* Sn₄S₇Se (space group R3m): PET-MAD-S 1.6 (machine-learned potential) Hill shear modulus 27.74 GPa, E_VRH 69.22 GPa, stiffness matrix element C11 86.45 GPa, stiffness matrix element C12 26.60 GPa, stiffness matrix element C13 22.20 GPa, stiffness matrix element C33 96.67 GPa
* NbVW₂ (space group C2/m): SevenNet-l3i5 (machine-learned potential) Hill shear modulus 55.48 GPa, E_VRH 155.1 GPa, highest phonon frequency at q = 0 for the cell used in the calculation 239.3 1/cm, energy measured from that of the P2/m ordering with an unlike-pair fraction of 50% -14.67 meV atom⁻¹, Hill-averaged Poisson ratio 0.397, longitudinal wave velocity of the polycrystalline aggregate 4.942 km/s
* Al2B3N2P3 (space group Cm): MACE-MPA-0 (machine-learned potential) Hill shear modulus 34.51 GPa, E_VRH 91.49 GPa
* In₃P₂Sb (space group P3m1): PET-OMAD-S+D3(BJ) (machine-learned potential) Hill shear modulus 24.82 GPa, E_VRH 65.39 GPa, stiffness matrix element C11 94.88 GPa, stiffness matrix element C12 43.81 GPa, stiffness matrix element C13 36.72 GPa, stiffness matrix element C33 112.2 GPa
* Ta₂S₅ (space group C2/m): PET-OMAD-S (machine-learned potential) (remark: doubtful: it relaxed to a cell whose proportions differ from the given one's by over 8%) Hill shear modulus 33.76 GPa, E_VRH 87.72 GPa, Hill-averaged Poisson ratio 0.299, longitudinal wave velocity of the polycrystalline aggregate 4.764 km/s, shear sound speed (polycrystalline) 2.551 km/s, θD from elastic constants 294.6 K
* Hf₂ZrNiSi₄ (space group Pm): PET-OMat-S (machine-learned potential) Hill shear modulus 53.13 GPa, E_VRH 139.8 GPa, Hill-averaged Poisson ratio 0.316, longitudinal wave velocity of the polycrystalline aggregate 5.003 km/s, shear sound speed (polycrystalline) 2.596 km/s, θD from elastic constants 341.1 K
* stishovite (SiO2) (space group P42/mnm): GGA-PBEsol Hill shear modulus 211.3 GPa, E_VRH 511.4 GPa; vs experiment: shear modulus 220 GPa (stishovite, 298 K, Voigt-Reuss-Hill average), Young's modulus 536.16 GPa (stishovite, 298 K, isotropic aggregate average from single-crystal elastic constants)
* Nb₂S₅ (space group I4/mmm): SevenNet-l3i5 (machine-learned potential) Hill shear modulus 8.65 GPa, E_VRH 24.59 GPa, stiffness matrix element C11 61.02 GPa, stiffness matrix element C12 59.15 GPa, stiffness matrix element C13 39.63 GPa, stiffness matrix element C33 74.74 GPa
* MgZnSnO₄ (space group Imma): rigid-ion Morse (force field) Hill shear modulus 49.48 GPa, E_VRH 134.0 GPa
* BaAl2Te4 (space group I422): rev-vdW-DF2 Hill shear modulus 16.42 GPa, E_VRH 40.83 GPa, stiffness matrix element C11 39.20 GPa, stiffness matrix element C12 18.40 GPa, stiffness matrix element C13 15.73 GPa
* ScYAl₂O₆ (space group R3): SevenNet-0 (machine-learned potential) Hill shear modulus 92.80 GPa, E_VRH 236.1 GPa, stiffness matrix element C11 349.6 GPa, stiffness matrix element C12 155.1 GPa, stiffness matrix element C13 94.14 GPa, stiffness matrix element C33 226.3 GPa
* ZnTiCl₆ (space group R-3): PET-MAD-S 1.6 (machine-learned potential) Hill shear modulus 21.48 GPa, E_VRH 52.92 GPa, stiffness matrix element C11 54.49 GPa, stiffness matrix element C12 12.63 GPa, stiffness matrix element C13 22.10 GPa, stiffness matrix element C33 84.01 GPa
* TaNbC₂ (space group Fd-3m): PET-MAD-S 1.6 (machine-learned potential) Hill shear modulus 129.9 GPa, E_VRH 327.9 GPa, highest phonon frequency at q = 0 for the cell used in the calculation 614.0 1/cm, energy difference ΔE with respect to the R-3m ordered configuration 0.012 meV atom⁻¹, Hill-averaged Poisson ratio 0.263, longitudinal wave velocity of the polycrystalline aggregate 6.048 km/s
* cubic perovskite SrTiO₃: MACE-MPA-0 (machine-learned potential) Hill shear modulus 108.2 GPa, E_VRH 268.9 GPa, stiffness matrix element C11 313.9 GPa, stiffness matrix element C12 103.9 GPa, stiffness matrix element C44 110.5 GPa, Hill-averaged Poisson ratio 0.242; vs experiment: shear modulus 115 GPa, Young's modulus 285 GPa, C11 316 GPa (cubic, single crystal, 298 K, adiabatic), C12 102.5 GPa (single crystal, 293 K, ultrasonic), C44 123 GPa (cubic, single crystal), Poisson's ratio 0.23
* MoSi₃C₄ (space group P3m1): PET-OMAD-S (machine-learned potential) Hill shear modulus 106.6 GPa, E_VRH 274.5 GPa, stiffness matrix element C11 388.0 GPa, stiffness matrix element C12 123.3 GPa, stiffness matrix element C13 108.5 GPa, stiffness matrix element C33 489.9 GPa
* Al₆N₅P (space group P3m1): PET-MAD-S 1.6 (machine-learned potential) Hill shear modulus 90.89 GPa, E_VRH 230.0 GPa, stiffness matrix element C11 274.9 GPa, stiffness matrix element C12 103.6 GPa, stiffness matrix element C13 97.26 GPa, stiffness matrix element C33 328.1 GPa
* Sr₂TiSnO₆ (space group P4/mmm): GGA-PBE Hill shear modulus 95.74 GPa, E_VRH 238.2 GPa, stiffness matrix element C11 288.5 GPa, stiffness matrix element C12 86.50 GPa, stiffness matrix element C13 87.38 GPa
* La₂TiGaO₆ (space group P4/mmm): MACE-MPA-0 (machine-learned potential) Hill shear modulus 85.57 GPa, E_VRH 223.9 GPa, stiffness matrix element C11 317.8 GPa, stiffness matrix element C12 133.1 GPa, stiffness matrix element C13 139.7 GPa, stiffness matrix element C33 292.4 GPa
* Zr₇C₃N₄ (space group C2/m): MACE-MPA-0 (machine-learned potential) Hill shear modulus 174.8 GPa, E_VRH 426.4 GPa
* NaMgAs (space group P4/nmm): PET-OMat-S (machine-learned potential) Hill shear modulus 19.21 GPa, E_VRH 48.14 GPa, stiffness matrix element C11 71.80 GPa, stiffness matrix element C12 6.71 GPa, stiffness matrix element C13 18.60 GPa, stiffness matrix element C33 60.61 GPa
* Hg₇S₅Se₂ (space group R3m): PET-OMat-S+D3(BJ) (machine-learned potential) Hill shear modulus 15.17 GPa, E_VRH 41.53 GPa, stiffness matrix element C11 78.55 GPa, stiffness matrix element C12 41.77 GPa, stiffness matrix element C13 37.65 GPa, stiffness matrix element C33 85.06 GPa
* LiInBr₄ (space group Cmmm): SevenNet-0+D3(BJ) (machine-learned potential) Hill shear modulus 9.59 GPa, E_VRH 25.04 GPa, Hill-averaged Poisson ratio 0.305
* WNbGe₂Si₂ (space group P4mm): PET-MAD-S 1.6 (machine-learned potential) Hill shear modulus 147.2 GPa, E_VRH 340.7 GPa, stiffness matrix element C11 297.2 GPa, stiffness matrix element C12 91.95 GPa, stiffness matrix element C13 78.42 GPa, stiffness matrix element C33 409.8 GPa
* SnSi₅ (space group Amm2): PET-MAD-S 1.6 (machine-learned potential) Hill shear modulus 47.38 GPa, E_VRH 117.9 GPa
* Y₃AlO₆ (space group Cm): MACE-MPA-0+D3(BJ) (machine-learned potential) Hill shear modulus 39.47 GPa, E_VRH 100.7 GPa, Hill-averaged Poisson ratio 0.276, longitudinal wave velocity of the polycrystalline aggregate 5.319 km/s, shear sound speed (polycrystalline) 2.959 km/s, θD from elastic constants 403.7 K
* Ga₅ScN₆ (space group Cm): GFN1-xTB (tight binding) Hill shear modulus 40.29 GPa, E_VRH 106.9 GPa, Hill-averaged Poisson ratio 0.326, longitudinal wave velocity of the polycrystalline aggregate 5.404 km/s, shear sound speed (polycrystalline) 2.744 km/s, θD from elastic constants 396.1 K
* ZnHgSSe (space group R3m): PET-OMat-S (machine-learned potential) Hill shear modulus 21.68 GPa, E_VRH 57.13 GPa, stiffness matrix element C11 84.86 GPa, stiffness matrix element C12 36.76 GPa, stiffness matrix element C13 32.20 GPa, stiffness matrix element C33 97.64 GPa
* wurtzite CdS: MACE-MPA-0 (machine-learned potential) Hill shear modulus 14.73 GPa, E_VRH 40.33 GPa, stiffness matrix element C11 70.67 GPa, stiffness matrix element C12 44.94 GPa, stiffness matrix element C13 35.32 GPa, stiffness matrix element C33 87.73 GPa; vs experiment: shear modulus 15 GPa (hexagonal, polycrystal, 293 K), Young's modulus 42 GPa (hexagonal, 293 K, polycrystal average from single-crystal data), C11 90.7 GPa, C12 53.2 GPa (hexagonal, single crystal, constant electric field), C13 47.5 GPa (hexagonal, single crystal, 298 K), C33 93.8 GPa (hexagonal, single crystal, constant electric field)
* Sc₃AlGe (space group Pm-3m): r2SCAN meta-GGA Hill shear modulus 43.51 GPa, E_VRH 106.5 GPa, stiffness matrix element C11 178.2 GPa, stiffness matrix element C12 7.09 GPa, stiffness matrix element C44 26.67 GPa, Hill-averaged Poisson ratio 0.223
* Al₂NP (space group P3m1): GGA-PBEsol (remark: doubtful) Hill shear modulus 54.49 GPa, E_VRH 141.5 GPa, stiffness matrix element C12 83.82 GPa
* Cd₄Zn₂SSe₅ (space group P3m1): MACE-MPA-0 (machine-learned potential) Hill shear modulus 16.42 GPa, E_VRH 44.03 GPa, stiffness matrix element C11 67.19 GPa, stiffness matrix element C12 36.95 GPa, stiffness matrix element C13 29.75 GPa, stiffness matrix element C33 88.54 GPa
* CoCuAl₃ (space group P3m1): PET-OMat-S (machine-learned potential) Hill shear modulus 76.54 GPa, E_VRH 189.2 GPa, stiffness matrix element C11 214.6 GPa, stiffness matrix element C12 79.16 GPa, stiffness matrix element C13 57.48 GPa, stiffness matrix element C33 259.9 GPa